Task: estimate the r2SCAN+rVV10 result for a freestanding sheet of 3R-GaSe (N = 2 layers).
Answer: ionisation energy 5.73 eV
Experimentally, GaSe (P-6m2) has an ionisation energy of 5.4 eV (ultraviolet photoemission in ultrahigh vacuum).

Q: What does DFT (LDA) give for a freestanding sheet of GeBi₂Te₄ (R-3m) (1-layer slab)?
A: The ionisation energy is 5.27 eV.

Task: estimate the DFT (r2SCAN) result for the point defect Hf_Ti in a sheet of TiSe₂ (1 of 12 replaced).
Answer: ionisation energy 5.44 eV

Q: What does AM05 give for the (110) face of ZrNF (F-43m) (film thickness 3.6 Å)?
A: The ionisation energy is 5.49 eV.

Task: estimate the HSE06@PBE result for the (001) surface of α-cristobalite SiO2 (P41212) (7.1 Å film).
Answer: ionisation energy 9.54 eV
When SiO2 (amorphous) is measured, the ionisation energy is 9.4 eV.

Task: estimate the DFT (PBEsol) result for the (100) face of BiYO₂Te (I4mm) (film thickness 7.8 Å).
Answer: ionisation energy 3.98 eV

Task: estimate the PBE+D3(BJ) result for a freestanding sheet of LaYGeI₂ (R3m) (1-layer slab) (remark: doubtful).
Answer: ionisation energy 4.61 eV

Task: estimate the PBEsol+D3 result for a sheet of InGaSe2 (Cm) (3 layers).
Answer: ionisation energy 5.23 eV

Task: estimate the DFT (PBE) result for the (0001) surface of Sc2O3 (R-3c) (7.2 Å film).
Answer: ionisation energy 8.26 eV

Task: estimate the DFT (PBEsol) result for a sheet of TiSn2S6.
Answer: ionisation energy 6.37 eV

Task: estimate the DFT (PBE) result for the (11-20) face of InBNP (R3m) (film thickness 10.2 Å).
Answer: ionisation energy 4.70 eV

Task: estimate the PBE+D3(BJ) result for a freestanding sheet of Bi₂InSbS₆ (Cm) (N = 2 layers) (remark: doubtful).
Answer: ionisation energy 6.22 eV